Simulation summary

Within ωB97X, Ga2BP3 (space group Imm2) is found to have a calculated smallest direct gap of 6.762 eV. Within WC, tetragonal PbS5Sr4 (space group I4/mmm, No. 139) is found to have a calculated smallest direct gap of 1.373 eV. Within LDA, tetragonal AlBN2 (space group P-4m2, No. 115) (under 10 GPa) is found to have a calculated smallest direct gap of 3.017 eV. YCuSe2 (space group Pnma) was studied in TPSSh, where its calculated smallest direct gap equals 2.062 eV. triclinic Ag3CuSe6Si2 (space group P1, No. 1) (under 0.5 GPa) was studied in HSE06, where its calculated smallest direct gap equals 1.797 eV. monoclinic As4Cd4CsK2Rb (space group C2/m, No. 12) (+2.4% uniaxial deformation along [001], cell otherwise fixed) was studied in HSE06, where its calculated smallest direct gap equals 0.365 eV. Within HSE06, rhombohedral Cd2InO8Sc3 (space group R-3m, No. 166) ((0001) in-plane biaxial strain of -3.6%) is found to have a calculated smallest direct gap of 4.123 eV. orthorhombic Mg3PbSSe3 (space group Pmm2, No. 25) was studied in r²SCAN, where its calculated smallest direct gap equals 1.982 eV. Within PBEsol, tetragonal AlAsInP (space group P-4m2, No. 115) is found to have a calculated smallest direct gap of 0.937 eV. Within HSE06, orthorhombic Li3Se2TaTe2 (space group Cmm2, No. 35) is found to have a calculated smallest direct gap of 3.145 eV. Within M08-SO, rhombohedral H3LiMg (space group R3c, No. 161) (+2.25% [11-20]/[1-100] shear strain) is found to have a calculated smallest direct gap of 8.005 eV. cubic Ag3KSe4Zr (space group P-43m, No. 215) (-0.8% [110] uniaxial strain) was studied in HSE06, where its calculated smallest direct gap equals 2.817 eV, its strain energy E_s equals 0.066 meV per atom and its uniaxial normal stress (compression negative) equals -0.088 GPa. rhombohedral Bi2O6ZnZr (space group R3, No. 146) was studied in LDA+U, where its calculated smallest direct gap equals 2.990 eV. cubic CsN4RbV2 (space group F-43m, No. 216) (-1% [110] uniaxial strain) was studied in HSE06, where its calculated smallest direct gap equals 1.299 eV, its strain energy E_s equals 0.729 meV per atom and its uniaxial normal stress (compression negative) equals -1.338 GPa. Within PBEsol, InGa2Al3As6 (space group P3m1) is found to have a calculated smallest direct gap of 0.530 eV. orthorhombic Ag3Se2TaTe2 (space group Cmm2, No. 35) was studied in evGW0@r2SCAN, where its calculated smallest direct gap equals 3.007 eV. TeO2 (space group Fdd2) was studied in HSE06 (remark: doubtful: it relaxed to a cell whose proportions differ from the given one's by over 8%), where its calculated smallest direct gap equals 5.358 eV. In experiments on TeO2 (alpha-TeO2 (paratellurite), P41212), the smallest direct gap is 3.79 eV (powder, diffuse reflectance spectroscopy). trigonal PtS8SnTi2 (space group P3m1, No. 156) was studied in optB88-vdW, where its calculated smallest direct gap equals 0.431 eV. Within rMS-RPBEl, tetragonal CdCu2I4 (space group I-42m, No. 121) is found to have a calculated smallest direct gap of 1.497 eV. Within HSE06, tetragonal ordered In0.5Ga0.5N (space group P-4m2, No. 115) (under 20 GPa) is found to have a calculated smallest direct gap of 1.855 eV. In experiments on In0.5Ga0.5N (alloy, wurtzite, P63mc), the band gap is 1.75 eV (film, 295 K, optical absorption). Within HSE06, W3Se2Te4 (space group P-6m2) (-2.4% uniaxial strain along [0001], other dimensions held) is found to have a calculated smallest direct gap of 0.614 eV. Within HSE06, Cu3VSSe3 (space group R3m) is found to have a calculated smallest direct gap of 2.153 eV. rhombohedral Cd2KMg2P3 (space group R-3m, No. 166) was studied in HSE06, where its calculated smallest direct gap equals 1.392 eV. Within TASK, monoclinic Cs2PbSe4Zn2 (space group C2/m, No. 12) is found to have a calculated smallest direct gap of 2.626 eV.